Simulation summary

Q: What does HSE give for Cd$_{3}$Mg$_{3}$Se$_{5}$Te (P3m1) (uniaxial strain ε = -2.4% along [0001])?
A: The theoretical lowest direct bandgap is 1.477 eV, the strain energy per atom is 2.783 meV per atom and the uniaxial stress (+ tensile, − compressive) is -1.258 GPa.

Q: What does GGA-PBEsol give for SiSn (R-3m)?
A: The theoretical lowest direct bandgap is 0.351 eV.

Task: estimate the revPBE0 result for two-layer pseudowollastonite (CaSiO3) (C2/c) (+1% biaxial strain in the (001) plane).
Answer: theoretical lowest direct bandgap 7.477 eV

Q: What does GW (G0W0@HSE06) give for La$_{2}$SSeH$_{2}$ (P$\bar{3}$m1) (fixed Y$_{2}$SSeH$_{2}$ cell)?
A: The theoretical lowest direct bandgap is 3.575 eV.

Task: estimate the mTASK result for zircon-type VLuO$_{4}$.
Answer: theoretical lowest direct bandgap 4.049 eV
When VLuO4 (I41/amd) is measured, the band gap is 3.8 eV (single crystal).

Q: What does r²SCAN give for 6H-SiC (+1% equibiaxial strain in (10$\bar{1}$0), other strain components zero)?
A: The theoretical lowest direct bandgap is 3.516 eV.
Experimentally, unstrained SiC (3C, F-43m) has a smallest direct gap of 6.0 eV (298 K).

Task: estimate the r²SCAN result for Ga$_{3}$PSb$_{2}$ (I$\bar{4}$m2) (P = 1.5 GPa).
Answer: theoretical lowest direct bandgap 0.531 eV

Task: estimate the HSE result for GaIn$_{5}$Sb$_{6}$ (P31m).
Answer: theoretical lowest direct bandgap 0.271 eV

Q: What does evGW0@r2SCAN give for stannite Cu2HgSiTe4 (I-42m) (+1.6% uniaxial strain along [100])?
A: The theoretical lowest direct bandgap is 0.453 eV.

Task: estimate the mTASK result for LiZrIrPb (F-43m).
Answer: theoretical lowest direct bandgap 1.897 eV

Q: What does HSE12 give for In$_{2}$Ba$_{3}$O$_{6}$ (I4/mmm)?
A: The theoretical lowest direct bandgap is 3.346 eV.

Task: estimate the HSE result for ScGe$_{2}$NbO$_{8}$ (I$\bar{4}$m2) (fixed YGe$_{2}$NbO$_{8}$ cell).
Answer: theoretical lowest direct bandgap 4.688 eV

Q: What does HSE06+D3(BJ) give for W2MoS5Te (P3m1)?
A: The theoretical lowest direct bandgap is 1.159 eV and the directionally averaged hole effective mass (harmonic mean) is 0.917 mₑ.

Task: estimate the AK13 result for Al$_{2}$BaS$_{2}$Se$_{2}$ (Cccm).
Answer: theoretical lowest direct bandgap 4.789 eV

Task: estimate the HSEsol result for ordered BaSe$_{0.5}$Te$_{0.5}$ (R$\bar{3}$m).
Answer: theoretical lowest direct bandgap 2.596 eV

Q: What does GGA-PBEsol give for γ-TaNO (-2.4% equibiaxial strain in (001), other strain components zero)?
A: The theoretical lowest direct bandgap is 2.518 eV.
Experiment gives unstrained TaNO (C2/m) a smallest direct gap of 2.59 eV (powder, optical).